Simulation summary

crystal & symmetry & case & functional & remark & highest Γ-point phonon frequency [cm-1] & lab value \\
\hline
ordered GaP0.5As0.5 & P3m1 & - & PBE & without LO-TO splitting & 336 & - \\
alpha′-Ag3In & Pm-3m & +1.6% biaxial strain in the (111) plane & r2SCAN+D4 & without LO-TO splitting & 151 & - \\
ordered CdS0.5Te0.5 & P-4m2 & +1.5% isotropic strain within the (110) plane & PET-OMat-S (machine-learned potential) & without LO-TO splitting & 218 & - \\
ZrPtSi & F-43m & - & MACE-MPA-0 (machine-learned potential) & without LO-TO splitting & 277 & - \\
ordered Mg0.375Cd0.5Hg0.125Se & Pm & - & SevenNet-0 (machine-learned potential) & without LO-TO splitting & 263 & - \\
ordered Si0.5Ge0.5 & P-6m2 & uniaxial strain ∥ [11-20]: -1.6% & PBE & without LO-TO splitting & 476 & Si0.5Ge0.5 (diamond-type random alloy, Fd-3m): highest zone-centre phonon = 490 cm⁻¹ (film, 300 K, Raman scattering) \\
GaAl5N3As3 & P3m1 & - & PBEsol & without LO-TO splitting & 705 & - \\
Na2O & Pn-3m & - & PBEsol & without LO-TO splitting & 432 & - \\
GaInPSb & Pmm2 & - & PET-OMAD-S (machine-learned potential) & without LO-TO splitting & 298 & - \\
IrSb3 & Im-3 & -2.4% uniaxial strain along [111], other dimensions held & r2SCAN & without LO-TO splitting & 221 & - \\
ordered Ti0.5Zr0.5N & P4/mmm & 2 GPa & PET-MAD-S 1.6 (machine-learned potential) & without LO-TO splitting & 549 & - \\
hcp Ru & P63/mmc & +2% biaxial strain in the (0001) plane, other dimensions held & GFN1-xTB (tight binding) & without LO-TO splitting & 183 & - \\
BiScO3 & P4mm & 5 GPa & r2SCAN & without LO-TO splitting & 652 & - \\
ordered ZnS0.5Se0.5 & P3m1 & 2 GPa & PET-OMat-S+D3(BJ) (machine-learned potential) & without LO-TO splitting & 344 & - \\
NbSe2 & - & sheet, +0.5% uniaxial strain in its plane, at right angles to a shortest lattice vector & GFN1-xTB (tight binding) & without LO-TO splitting & 267 & - \\
Co2NiSi6 & P-3m1 & -3.6% isotropic strain within the (0001) plane & GFN1-xTB (tight binding) & without LO-TO splitting & 388 & - \\
CoPt2Fe & I-4m2 & - & EAM (force field) & without LO-TO splitting & 230 & - \\
TiV & R-3m & - & PET-MAD-S 1.6 (machine-learned potential) & without LO-TO splitting & 245 & - \\
BN & - & two-dimensional crystal, under an in-plane biaxial strain of +1.6% & PW91 & without LO-TO splitting & 1259 & - \\
RuNiSi4 & R-3m & - & SevenNet-0 (machine-learned potential) & without LO-TO splitting & 263 & - \\
β-tin Si & I41/amd & +1.5% uniaxial strain along [110] & PBE & without LO-TO splitting & 320 & unstrained Si (Fd-3m): highest zone-centre phonon = 523 cm⁻¹ (298 K, Raman scattering) \\
Sc3InGa2N6 & P3m1 & - & PET-OMat-S+D3(BJ) (machine-learned potential) & without LO-TO splitting & 667 & - \\
CaSeO4 & Cmcm & with the lattice vectors of CaSO4 & r2SCAN & without LO-TO splitting & 946 & - \\
Tl2AgInCl6 & P-3m1 & - & MACE-MPA-0 (machine-learned potential) & without LO-TO splitting & 253 & - \\